1. strontium calcium aluminum oxide (SrCaAl4O8) in #44: HSE06 theoretical band gap 6.0 eV
2. lanthanum tin oxide (La3Sn2O) in #62: HSE06 theoretical band gap 0.0 eV
3. C14H21NO3Si in #2: HSE06 theoretical band gap 3.3 eV
4. BaSe3 in P-421m: HSE06 theoretical band gap 1.9 eV [lab value: band gap 1.6 eV (powder, optical absorption edge)]
5. Hf-Ti-In compound HfTi5In2 in #139: r2SCAN theoretical band gap 0.0 eV
6. Cu6Se2S in #12: HSE06 theoretical band gap 0.5 eV
7. rhombohedral Cr2S3: GW (G0W0 from r2SCAN) theoretical band gap 1.4 eV [lab value: band gap 0.98 eV (powder, UV-Vis absorption)]
8. C36H34N2NiO6 in #2: HSE06 theoretical band gap 2.7 eV
9. strontium palladium nitride (Sr6Pd2N) in #14: r2SCAN theoretical band gap 0.0 eV
10. tin vanadium sulfide (SnV4S8) in #216: HSE06 theoretical band gap 1.2 eV
11. francium sodium telluride (FrNaTe) in #129: HSE06 theoretical band gap 2.5 eV
12. CsCO2N4 in #2: HSE06 theoretical band gap 2.7 eV